Calculations on CrPt4AuP (space group P4/mmm) with PET-OMat-S (machine-learned potential) (remark: without LO-TO splitting) yield a highest phonon wavenumber at q = 0 (without LO–TO splitting) of 331 1/cm.
Calculations on UPdSn (space group P6/mmm) with PET-OMat-S (machine-learned potential) (remark: without LO-TO splitting) yield a highest phonon wavenumber at q = 0 (without LO–TO splitting) of 160 1/cm.
Calculations on Ruddlesden-Popper Sr₂TiO₄ (+4.5% uniaxial strain along [110]) with GGA-PBEsol (remark: without LO-TO splitting) yield a highest phonon wavenumber at q = 0 (without LO–TO splitting) of 571 1/cm. Experimentally, unstrained Sr2TiO4 (I4/mmm) has a highest zone-centre phonon of 578 cm⁻¹ (powder, Raman).
With HSE, we obtain for Hf4IrZn3 (space group Pmmm) (remark: without LO-TO splitting) a highest phonon wavenumber at q = 0 (without LO–TO splitting) of 211 1/cm.
Calculations on InTi₄NiSe₈ (space group F4̄3m) with GGA-PBEsol (remark: without LO-TO splitting) yield a highest phonon wavenumber at q = 0 (without LO–TO splitting) of 318 1/cm.
Calculations on PoSe₂ (space group C2/m) with rVV10 (remark: without LO-TO splitting) yield a highest phonon wavenumber at q = 0 (without LO–TO splitting) of 156 1/cm.
Calculations on tetragonal CHN (space group I4mm) (at 0.5 GPa) with PET-OMAD-S+D3(BJ) (machine-learned potential) (remark: without LO-TO splitting) yield a highest phonon wavenumber at q = 0 (without LO–TO splitting) of 3012 1/cm.
With PET-OMat-S (machine-learned potential), we obtain for CsTl₂TaSe₄ (space group I4̄2m) (remark: without LO-TO splitting) a highest phonon wavenumber at q = 0 (without LO–TO splitting) of 265 1/cm.
With PET-OMat-S+D3(BJ) (machine-learned potential), we obtain for Ca₄MgTe₅ (space group R3̄m) (remark: without LO-TO splitting) a highest phonon wavenumber at q = 0 (without LO–TO splitting) of 248 1/cm.
Calculations on ordered HfFeIrIn₀.₅Ga₀.₅ (space group P4̄m2) with PET-OMat-S (machine-learned potential) (remark: without LO-TO splitting) yield a highest phonon wavenumber at q = 0 (without LO–TO splitting) of 229 1/cm.
With MACE-MPA-0 (machine-learned potential), we obtain for Al₂Au₂Sn (space group P3m1) (remark: without LO-TO splitting) a highest phonon wavenumber at q = 0 (without LO–TO splitting) of 255 1/cm.
Calculations on MnTiMoCo (space group P4mm) with GGA-PBEsol (remark: without LO-TO splitting) yield a highest phonon wavenumber at q = 0 (without LO–TO splitting) of 291 1/cm.
With r²SCAN, we obtain for UNi₄Al (space group F4̄3m) (remark: without LO-TO splitting) a highest phonon wavenumber at q = 0 (without LO–TO splitting) of 376 1/cm.
Calculations on Mg₂IrO₄ (space group P2/m) with GGA-PBEsol (remark: doubtful; without LO-TO splitting) yield a highest phonon wavenumber at q = 0 (without LO–TO splitting) of 660 1/cm.
Calculations on Pd₅AuSn₃ (space group P6₃/mcm) with HSE (remark: without LO-TO splitting) yield a highest phonon wavenumber at q = 0 (without LO–TO splitting) of 214 1/cm.
With MACE-MPA-0 (machine-learned potential), we obtain for NiCuAl (space group Imma) (remark: without LO-TO splitting) a highest phonon wavenumber at q = 0 (without LO–TO splitting) of 532 1/cm.